r²SCAN gives MgPb<sub>3</sub>S<sub>3</sub>Se in #160 a calculated smallest direct gap of 1.016 eV.
HSE predicts that N-Nb<sub>2</sub>O<sub>5</sub> in #12 (+1.5% biaxial strain in the (100) plane) has a calculated smallest direct gap of 3.530 eV, a hole mass (harmonic mean over directions) of 9.110 m_e, an energy relative to the unstrained cell of 5.292 meV/atom and a mean in-plane stress, positive in tension of 4.023 GPa. Measurements on unstrained Nb2O5 (orthorhombic T-phase, Pbam) find a band gap of 3.42 eV (powder, UV-vis spectroscopy).
r²SCAN predicts that Cd<sub>4</sub>Hf<sub>3</sub>SnO<sub>12</sub> in #2 (+1.5% uniaxial strain along [001]) has a calculated smallest direct gap of 2.736 eV.
PBE0 predicts that Ge<sub>5</sub>S<sub>3</sub>Se<sub>2</sub> in #71 (remark: doubtful: the k-mesh, or the interpolation on it, may be too coarse) has a calculated smallest direct gap of 0.504 eV.